Computed values

AlB2P2As (#44), +1% biaxial strain parallel to (100) by r2SCAN → volume 15.3 Å³ per atom
BiTeF (#156) by vdW-DF-cx → volume 24.7 Å³ per atom
AgHg2TlSe2S2 (#8) by optB88-vdW → volume 28.2 Å³ per atom
PbSe2 (I4/mcm) by vdW-DF3-opt2 → volume 26.9 Å³ per atom
Ga3B2NAs4 (R3m) by SCAN+rVV10 → volume 16.5 Å³ per atom
HgMg3Te2Se2 (#35) by MACE-MPA-0 (machine-learned potential) → volume 31.5 Å³ per atom
LiTaPtZn (#216) by rSCAN → volume 14.5 Å³ per atom
B2Al2NAs2P (#1) by PBEsol → volume 14.1 Å³ per atom
PrMn2Ge2 (#139) by MACE-MPA-0 (machine-learned potential) → volume 18.2 Å³ per atom
BeZn3SeTe3 (#38) by PBEsol → volume 25.0 Å³ per atom
Bi2O2S (P-3m1), -1% biaxial strain in the (0001) plane by r2SCAN → volume 18.3 Å³ per atom
B1 cadmium(II) oxide, -1.2% biaxial strain parallel to (001) by BLYP → volume 14.0 Å³ per atom [experiment: unstrained CdO (Fm-3m): volume = 12.94 Å³/atom (diffraction)]
BeB2C2 (#58) by MACE-MPA-0 (machine-learned potential) → volume 7.8 Å³ per atom
TiNb3C3 (#160) by MS0 → volume 12.2 Å³ per atom
Hf2ZrAgN (#123) by HISS → volume 17.3 Å³ per atom
InNbO4 (P21212) by MS1 → volume 12.3 Å³ per atom [experiment: InNbO4 (P2/c): volume = 11.96 Å³/atom (diffraction)]
In2Al2P3As (#115), -1.5% uniaxial strain parallel to [110] by HSE06 → volume 23.4 Å³ per atom
w-boron nitride, -3% uniaxial strain parallel to [11-20] by non-SCC DFTB (tight binding) → volume 6.2 Å³ per atom [experiment: unstrained BN (F-43m): volume = 5.91 Å³/atom (diffraction)]
Pb4Sn2SeSTe4 (#8) by SG4 → volume 30.0 Å³ per atom
AgAl4 (#166), +1% uniaxial strain parallel to [11-20] by EAM (force field) → volume 16.7 Å³ per atom
MgCd4Se2Te3 (#160) by LDA → volume 31.0 Å³ per atom
La2CrMoO8 (#5) by r2SCAN (remark: doubtful) → volume 13.7 Å³ per atom
Zr2Nb (I4/mmm) by LAK → volume 22.6 Å³ per atom
Cs2RbAlF6 (#225) by r2SCAN → volume 18.4 Å³ per atom
MgCd4Se4S (#1) by PBEsol+D3(BJ) → volume 26.7 Å³ per atom
molybdenum(IV) selenide (#187) by r²SCAN+rVV10 → volume 22.6 Å³ per atom
Co2PdSi2 (#127) by SevenNet-0 (machine-learned potential) → volume 11.9 Å³ per atom
KGaSnS4 (#82), -1.5% biaxial strain parallel to (001) by rev-vdW-DF2 → volume 27.8 Å³ per atom
ZrCuAg2 (I-4m2) by PET-OMAD-S (machine-learned potential) → volume 16.6 Å³ per atom
TiAg2Au (#69) by PBEsol (remark: doubtful: it relaxed to a cell whose proportions differ from the given one's by over 8%) → volume 16.4 Å³ per atom
Si5C2Ge3 (R3m), at 6 GPa by r2SCAN → volume 15.7 Å³ per atom
Y2AuGe (Amm2) by PET-OMAD-S (machine-learned potential) → volume 22.9 Å³ per atom